Computed values

Crystal, Space group, Case, Method, V/N [Å³ per atom], experimental value
intermetallic Fe5Al6, Immm, -, PET-OMat-S (machine-learned potential), 12.9, -
intermetallic Nb2Cr3Mo4, P-3m1, -, HISS, 14.5, -
xenon (Xe), Fm-3m, -, PET-OMat-S+D3(BJ) (machine-learned potential), 62.8, -
intermetallic NbSn2, Fddd, "(001) biaxial strain, ε = +1.6%", DFT (PBEsol), 22.4, unstrained NbSn2 (Fddd): volume 22.19 Å³/atom (diffraction)